In the lab, unstrained LaGa2 (P6/mmm) shows a = 4.309, c = 4.425 Å (293 K, diffraction). When LaGa2 (space group P6/mmm) (-0.75% biaxial strain in the (0001) plane) is calculated with PBEsol, the a-axis lattice constant is 4.263 Å, the unit cell dimension c is 4.393 Å, the theoretical density is 6.684 g/cm³, the average nearest-neighbour interatomic distance is 2.741 Å, the shortest La–neighbor distance in the first coordination shell is 3.299 Å and the longest La–X distance (X = first-shell neighbor) is 3.299 Å.
When Cr4PdC2P (space group #140) is calculated with PBE, the a-axis lattice constant is 5.413 Å and the unit cell dimension c is 11.30 Å.
When ordered W0.75Mo0.25Ge0.25Si1.75 (space group #107) is calculated with PBE, the a-axis lattice constant is 4.583 Å, the unit cell dimension c is 15.82 Å, the theoretical density is 9.159 g/cm³, the average nearest-neighbour interatomic distance is 2.609 Å, the shortest Si–neighbor distance in the first coordination shell is 2.585 Å and the longest Si–X distance (X = first-shell neighbor) is 2.705 Å.
When MgSiO3 (phase not stated) is measured, the density is 3.19 g/cm³ (monoclinic). When MgSiO3 (space group R32) is calculated with PBE, the a-axis lattice constant is 4.895 Å, the unit cell dimension c is 12.90 Å, the theoretical density is 3.736 g/cm³, the average nearest-neighbour interatomic distance is 1.856 Å, the shortest Si–neighbor distance in the first coordination shell is 1.824 Å and the longest Si–X distance (X = first-shell neighbor) is 1.843 Å.
We ran PBE on LiAlTi2O6 (space group #25) and found that its a-axis lattice constant is 3.217 Å, its lattice constant b is 8.346 Å, its unit cell dimension c is 4.991 Å, its theoretical density is 2.796 g/cm³, its average nearest-neighbour interatomic distance is 1.802 Å and its shortest Ti–neighbor distance in the first coordination shell is 1.683 Å.
When HfSn2GeO8 (space group Pmmm) (+0.8% biaxial strain in the (100) plane) is calculated with PBEsol, the a-axis lattice constant is 3.117 Å, the lattice constant b is 6.715 Å, the unit cell dimension c is 6.745 Å, the theoretical density is 7.251 g/cm³, the average nearest-neighbour interatomic distance is 2.012 Å and the shortest Ge–neighbor distance in the first coordination shell is 1.968 Å.
When PtCu2Al3 (space group Fmm2) is calculated with r2SCAN, the a-axis lattice constant is 4.647 Å, the lattice constant b is 8.366 Å, the unit cell dimension c is 8.670 Å, the theoretical density is 7.944 g/cm³, the average nearest-neighbour interatomic distance is 2.441 Å and the shortest Al–neighbor distance in the first coordination shell is 2.443 Å.
When YSiGeNbS8 (space group #119) (-1% biaxial strain in the (001) plane) is calculated with LDA, the a-axis lattice constant is 8.171 Å, the unit cell dimension c is 7.445 Å, the theoretical density is 3.602 g/cm³, the average nearest-neighbour interatomic distance is 2.233 Å, the shortest Nb–neighbor distance in the first coordination shell is 2.518 Å and the longest Nb–X distance (X = first-shell neighbor) is 2.603 Å.